Computed values

Within GGA-PBEsol, wurtzite manganese sulfide (at a pressure of 2 GPa) (remark: not the ground state) is found to have an average volume per atom of 20.4 Å^3/atom. Measurements on MnS (F-43m) at ambient pressure find a volume of 21.95 Å³/atom (diffraction).

trigonal ordered MoReS3.5Se0.5 in P3m1 (at a pressure of 0.5 GPa) was studied in HSE06+D3(BJ), where its average volume per atom equals 16.7 Å^3/atom.

MgPd4Ag4 in I4/mmm (-3% biaxial strain in the (110) plane) was studied in r²SCAN, where its average volume per atom equals 15.7 Å^3/atom.

rhombohedral TiNi3 intermetallic in R-3m was studied in GGA-PBEsol, where its average volume per atom equals 11.2 Å^3/atom. In the lab, TiNi3 (P63/mmc) shows a volume of 11.67 Å³/atom (diffraction).

rhombohedral RuGaH6 (ruthenium gallium hydride) in R-3 was studied in r²SCAN, where its average volume per atom equals 8.0 Å^3/atom.

Ru3Ir in Immm was studied in r²SCAN, where its average volume per atom equals 14.3 Å^3/atom.

Within rSCAN, NaSrSb in P63/mmc (+1% uniaxial strain along [1-100]) is found to have an average volume per atom of 32.0 Å^3/atom.

monoclinic C16H6Cl2N4 in P21/c (at a pressure of 3 GPa) was studied in rVV10, where its average volume per atom equals 9.8 Å^3/atom. As measured, C16H6Cl2N4 (P21/c) at ambient pressure has a volume of 11.69 Å³/atom (296 K, diffraction).